Simulation summary

crystal & symmetry & case & functional & remark & result & expt. \\
\hline
MnBiCa2Se4 & P4/mmm, #123 & - & r²SCAN+rVV10 & the magnetic order is undecided & largest local moment 4.65 μ_B; volume magnetization μ0M 0.00 T; Fermi-level spin polarization magnitude 0.00 %; energy of the lowest non-ferromagnetic order relative to the ferromagnetic state -3 meV per magnetic atom & - \\
GaOs4Si3 & P4/mmm, #123 & - & GGA-PBEsol & - & cell volume per atom 13 A^3/atom & - \\
ordered Hg0.25Zn0.75Te & Pmn21, #31 & - & DD-r²SCANH with spin-orbit coupling & - & theoretical electronic band gap 1.5 eV & - \\
GaPON2 & P21 & temperature: 300, bands: hse06, carriers: electrons, doping: 19 & strained cells' levels (r²SCAN, without spin-orbit coupling) & - & electron deformation potential 4.4 eV & - \\
PtMn3 & P63/mmc, #194 & - & r²SCAN & - & cell volume per atom 15 A^3/atom & PtMn3 (Pm-3m): volume = 14.08 Å³/atom (diffraction) \\
Al3B & R-3m, #166 & - & r²SCAN & - & shear modulus of elasticity 65 GPa; Young's modulus (Y) 163 GPa & - \\
PtGeTe & P213 & carriers: electrons & HSE06 with spin-orbit coupling where it matters, over all directions & - & conduction-band effective mass 0.88 m₀ & - \\
LuVB2O6 & R-3, #148 & temperature: 300, grain: 50 & Boltzmann equation in PET-OMat, on a structure that the potential relaxed and DFT didn't & without scattering by spins & MLIP-BTE κl ∥ b at 300 K 8.78 W m-1 K-1; κph ∥ c (300 K, BTE, ML potential) 8.26 W m-1 K-1; average lattice thermal conductivity at 300 K for a grain size of 50 nm (BTE, machine-learning potential) 4.57 W m-1 K-1 & - \\
Pb4Sn2Sb2O13 & C2221 & temperature: 300 & r²SCAN & - & max. principal κL (300 K, BTE, r2SCAN) 1.42 W m-1 K-1; average lattice thermal conductivity κL at 300 K without isotope scattering (Boltzmann transport equation, r2SCAN) 1.31 W m-1 K-1; 4ph scattering rate Γ_4ph normalised by the total rate for heat-carrying modes at 300 K (BTE with r2SCAN force constants) 25.0 %; cutoff MFP giving half of the total lattice thermal conductivity at 300 K by the BTE with the r2SCAN meta-GGA 2.1 nm; lattice thermal conductivity κa at 300 K from r2SCAN BTE calculations 1.27 W m-1 K-1; κL along b at 300 K (r2SCAN, phonon BTE) 1.24 W m-1 K-1 & - \\
Ca2PbTi2Ta2O12 & P1 & - & HSE & - & theoretical electronic band gap 3.5 eV & - \\
Ga14Au8K (001) surface & I4/mmm, #139 & - & r²SCAN+rVV10 & - & work function 2.1 eV & - \\
Mg3N2 (magnesium nitride) & R-3c, #167 & temperature: 300 & GGA-PBEsol & - & c-axis lattice thermal conductivity at 300 K (BTE, PBEsol) 15.54 W m-1 K-1 & - \\
MgCo2O4 & Imma & - & r²SCAN & - & shear modulus of elasticity 81 GPa; Young's modulus (Y) 214 GPa & - \\
BeAs2 & C2/c & - & r²SCAN & - & shear modulus of elasticity 58.6 GPa; Young's modulus (Y) 140 GPa & - \\
Zr2ScN3 & P63/mmc, #194 & - & r²SCAN+rVV10, for the best-conducting or the mean polarisation & above a zero of ε1 at 2.52 eV that is too damped to count & lowest plasmon energy ħω_p (highest-conductivity or averaged polarization) 14.75 eV & - \\
YSc2N3 & P-3m1 & - & HSE & - & Nv*K* for holes (HSE06) 1.2; hole mass mh along the lowest-mass direction with the HSE06 hybrid functional 0.44 m₀; mh* in the heaviest direction (HSE06) 0.52 m₀; minimum vertical separation between the two highest valence bands near the VBM (HSE06) 0.01 eV; assured Nv*K* for holes (HSE06) 1.2; assured m*_DOS,h (HSE06) 0.54 m₀ & - \\
Mg2HfB6 & Cmmm & - & GGA-PBEsol & - & ρ(300 K) 10 μΩ cm & - \\
Ga2InSb3 & Cc, #9 & - & r²SCAN+rVV10 & - & shear modulus of elasticity 30 GPa; Young's modulus (Y) 75 GPa & - \\
double perovskite Ba2YSbO6 & Fm-3m & - & r²SCAN & - & bulk modulus K 144 GPa & - \\
Al6Ga6Ca4Li & Im-3m, #229 & - & r²SCAN & - & formation energy from the elements -0.3 eV/atom & - \\
AgPt & P-6m2, #187 & - & r²SCAN & - & net magnetization 0.0 μ_B/atom & - \\
KOsCl6 & R-3 & - & r²SCAN+rVV10 & - & ω_max(Γ) without LO-TO splitting 379 cm^-1; frequency ω of the phonon with the highest infrared intensity 317 cm^-1; strength of the most intense infrared absorption line normalised to the summed strength of all lines 54 %; IIR of the most intense line 786 km/mol per formula unit; volume-normalized sum of all IR mode intensities 7.32 km/mol per Å³ & - \\
Nb6Bi & P4/nmm & - & r²SCAN & - & theoretical electronic band gap 0.0 eV & - \\
Y4Zr3O12 & C2/m & - & r²SCAN & - & calculated density 5.36 g cm⁻³; energy relative to the most stable decomposition products 100 meV atom⁻¹; E_coh per atom 7.29 eV/atom & - \\
AcCoC2 & P41 & - & r²SCAN+rVV10 & - & shear modulus of elasticity 72 GPa; Young's modulus (Y) 184 GPa & - \\
ordered Mg0.5Zn0.5GeAs2 & Pc, #7 & - & AMSET (on r²SCAN's bands) & - & electron mobility in the photodiode 1554.3 cm²/(V s); hole mobility in the photodiode 374.8 cm²/(V s) & - \\
Ta2Sn2O9 & P2/m, #10 & - & r²SCAN & - & bulk modulus K 189 GPa & - \\
Ag3InO6 & R-3m & - & r²SCAN & - & cell volume per atom 15 A^3/atom & - \\
ScMo2C2H & Immm & (150) surface & GGA-PBEsol & - & work function 3.4 eV & - \\
TiMn2O6 & C2/m, #12 & - & r²SCAN+U & - & lowest zone-center optical phonon frequency 141 cm^-1 & - \\
Ca2N (dicalcium nitride) & R-3m, #166 & - & vdW-DF3-opt2 & - & net magnetization 0.0 μ_B/atom & - \\
AuTlGeTe3 & P4/mcc, #124 & - & r²SCAN & - & bulk modulus K 18 GPa & - \\